Calculated properties

Calculations on Nb2Co3Si [P63/mmc] with PBEsol+DMFT at 600 K with a fixed double counting, paramagnetic yield an E_g (DMFT, paramagnetic) of 0.0 eV, a DMFT mass renormalization of 1.27, a DMFT electronic specific heat coefficient per formula unit of 19.4 mJ/(mol K²), a maximum instantaneous local moment along a single axis (DMFT) of 1.73 μ_B and a maximum persistent local magnetic moment along one axis in the paramagnetic state (DMFT) of 0.20 μ_B.
Calculations on CaAuSb [P63/mmc] with r2SCAN+rVV10 yield a calculated energy gap of 0.00 eV.
With DFT (r2SCAN), we obtain for Na3AuO2 [P42/mnm] a magnetic moment per atom of 0.00 Bohr magnetons per atom.
With DFT (r2SCAN), we obtain for NbRhSn [F-43m] a volume per atom of 19.5 Å³/atom. Experimentally, NbRhSn (F-43m) has a volume of 19.21 Å³/atom (diffraction).
With DFT (r2SCAN), we obtain for the (101) surface of Sc2FeRu2Rh3B2 [Pbam] a γ_surf of 2.57 J/m^2.
With AFQMC on cohesion (with the RPA's size correction), we obtain for CuAlGeS4 [I-4] an auxiliary-field QMC cohesive energy E_coh of 4.109 eV per atom and a ratio of the correlation contribution to the total cohesive energy of 43 %.
Calculations on LuMnSn2 [C2/m] with DFT (r2SCAN) yield an elastic shear modulus of 15 GPa and an elastic modulus of 43 GPa.
Calculations on AlCrSbO6 [P-421m] with DFT (r2SCAN) yield a volume per atom of 9.9 Å³/atom.
Calculations on Ba3(BO3)2 [R-3c] with diffusion Monte Carlo on cohesion (with LDA's fixed nodes) yield a DMC atomization energy per atom of 6.14 eV per atom.
Calculations on BaSrMgWO6 [F-43m] with r2SCAN+U yield a crystallographic density D_x of 6.81 g/cm³ and an energy relative to competing phases of 11 meV atom⁻¹.
Calculations on Heusler ScPd2Sn [Fm-3m] with r2SCAN+rVV10, at 300 K with vibrations yield a mean atomic volume at T = 300 K (r²SCAN, lattice vibrations included) of 17.52 Å³/atom. Experiment gives ScPd2Sn (Fm-3m) a volume of 17.19 Å³/atom (diffraction).
Calculations on NaGaP [P-3m1] with DFT (r2SCAN) yield a volume per atom of 24.2 Å³/atom.